Calculated properties

PET-MAD-S 1.6 (machine-learned potential) run on CdSnN2 [R3m] finished: V/N = 15.8 Å³ per atom
MACE-MPA-0 (machine-learned potential) run on B2 MnZn finished: V/N = 13.7 Å³ per atom [experiment: volume = 14.47 Å³/atom (diffraction)]
r²SCAN run on intermetallic RuCo₂Cu [Cm, monoclinic], +3% biaxial strain in the (100) plane finished: electronic DOS in a window of about ±0.2 eV centered on the Fermi energy = 0.807 states/eV per atom, average Fermi velocity = 3.171 10⁵ m/s, electron spin polarization in an energy window around EF = -29.38 %, maximum local spin moment = 2.033 μ_B
GGA-PBE run on Sr₂HfRuO₆ (strontium hafnium ruthenium oxide) [P4/mmm, tetragonal], at 10 GPa finished: relative volume change = -5.193 %
GGA-PBEsol run on TiAl3-type NbGa₃ (remark: without LO-TO splitting) finished: highest-frequency Γ mode without LO–TO splitting = 250 cm-1
GGA-PBE run on intermetallic Ag₅CuSn₂ [Immm, orthorhombic] finished: maximum first-shell Sn–neighbour separation r_max = 3.613 angstrom
r²SCAN run on FeNi3Si8 [Cmmm] finished: electronic DOS in a window of about ±0.4 eV centered on the Fermi energy = 0.196 states/eV per atom
WC run on MoVS₄ (molybdenum vanadium sulfide), nanosheet, -1% uniaxial strain in its plane, at right angles to a shortest lattice vector finished: electronic DOS in a window of about ±0.2 eV centered on the Fermi energy = 0.536 states/eV per atom
SevenNet-0 (machine-learned potential) run on intermetallic RuRh [P2/m, monoclinic] finished: formation energy = 0.05 eV atom⁻¹
LDA run on ZrSn₂S₆ (zirconium tin sulfide) [C2/m, monoclinic], -0.75% biaxial strain in the (001) plane finished: direction-averaged hole mass mh (harmonic mean) = 1.067 mₑ
PET-OMat-S (machine-learned potential) run on InGa₃Sb₄ (indium gallium antimonide) [R3m, rhombohedral], at 4 GPa (remark: without LO-TO splitting) finished: highest-frequency Γ mode without LO–TO splitting = 227 cm-1
r²SCAN run on MnFeGe2 [P21], -0.8% uniaxial strain along [100] finished: electronic DOS in a window of about ±0.2 eV centered on the Fermi energy = 0.506 states/eV per atom, electron spin polarization in an energy window around EF = -7.87 %, maximum local spin moment = 2.697 μ_B
rVV10 run on GeBiSbTe4 [R3m] finished: V/N = 33.4 Å³ per atom
SevenNet-0 (machine-learned potential) run on Mg₂GeSiO₆ [Cc, monoclinic], -2.4% biaxial strain in the (010) plane finished: strain energy Es = 8.335 meV per atom, average in-plane stress (tensile positive) = -5.196 GPa
PET-OMat-S (machine-learned potential) run on YScInN₃ (yttrium scandium indium nitride) [P3m1, trigonal], -1.6% biaxial strain in the (10-10) plane finished: strain energy Es = 7.260 meV per atom, average in-plane stress (tensile positive) = -5.725 GPa
PET-MAD-S 1.6+D3(BJ) (machine-learned potential) run on Cs2CdF2Cl2 [P4/mmm] finished: C44 = 0.46 GPa, Poisson's ratio (Hill) = 0.373
RPBE run on Ti₃Si₃N₈ [P-6, hexagonal] (remark: doubtful: it includes the strain energy of another functional's geometry) finished: formation energy = -0.90 eV atom⁻¹
r²SCAN run on Ag₄OI₂ [I4/mmm, tetragonal] (remark: doubtful: it includes the strain energy of another functional's geometry) finished: formation energy = -0.24 eV atom⁻¹
GGA-PBEsol run on CdZnTiSe₄ (cadmium zinc titanium selenide) [I-4, tetragonal], -3% biaxial strain in the (001) plane finished: (001) out-of-plane strain = 3.934 %
PET-MAD-S 1.6 (machine-learned potential) run on antiperovskite La₃InC finished: G_Hill = 37.83 GPa, VRH-averaged elastic modulus E = 96.17 GPa, C11 = 126.3 GPa, C12 = 41.81 GPa, C44 = 35.16 GPa, Poisson's ratio (Hill) = 0.271
GGA-PBEsol run on MgPb₃S₂Se₂ [Cm, monoclinic] finished: formation energy = -0.72 eV atom⁻¹
HSE06@PBE run on Sn₂Ge₂Se₂TeS [Pm, monoclinic] finished: calculated smallest direct gap = 1.024 eV
PET-OMat-S (machine-learned potential) run on wurtzite zinc monoselenide [P6₃mc, hexagonal] finished: C44 = 22.94 GPa
HSE06 run on HfSe₂ (hafnium(IV) selenide), nanosheet finished: ionization potential (IP) = 5.96 eV
r²SCAN run on CaZrCo10 [P6/mmm] finished: electronic DOS in a window of about ±0.4 eV centered on the Fermi energy = 1.015 states/eV per atom, electron spin polarization in an energy window around EF = -67.69 %, maximum local spin moment = 1.842 μ_B
LDA run on BiVO₄ (bismuth vanadium tetraoxide) [Cmmm, orthorhombic] finished: V/N = 12.6 Å³ per atom [experiment: BiVO4 (Pbcn): volume = 13.51 Å³/atom (diffraction)]
GGA-PBE run on NiW2 [Fm-3m] finished: formation energy = 0.78 eV atom⁻¹
rev-vdW-DF2 run on W₃MoS₄Te₄ [P3m1, trigonal], -1% biaxial strain in the (0001) plane finished: V/N = 21.0 Å³ per atom
PET-OMAD-S (machine-learned potential) run on Cs₂AuSbCl₆ [P4/mmm, tetragonal] finished: V/N = 30.3 Å³ per atom
revPBE run on intermetallic Li₃In [Fm-3m, cubic] finished: electronic DOS in a window of about ±0.2 eV centered on the Fermi energy = 0.410 states/eV per atom, average Fermi velocity = 8.377 10⁵ m/s, G_Hill = 14.98 GPa, VRH-averaged elastic modulus E = 37.07 GPa, C11 = 30.97 GPa, C12 = 19.77 GPa
GGA-PBE run on ScInN2 [P4/mmm] finished: lattice parameter a = 3.247 angstrom, c-axis lattice parameter = 4.646 angstrom, theoretical density = 6.367 g/cm3, average nearest-neighbor distance ⟨dNN⟩ = 2.296 angstrom, shortest N nearest-neighbour distance = 2.296 angstrom, maximum first-shell N–neighbour separation r_max = 2.323 angstrom
PET-MAD-S 1.6 (machine-learned potential) run on Cd3SeTe2 [P3m1], -1.2% uniaxial strain along [0001] finished: lowest zone-centre optic mode frequency (negative when imaginary) = 17.83 cm-1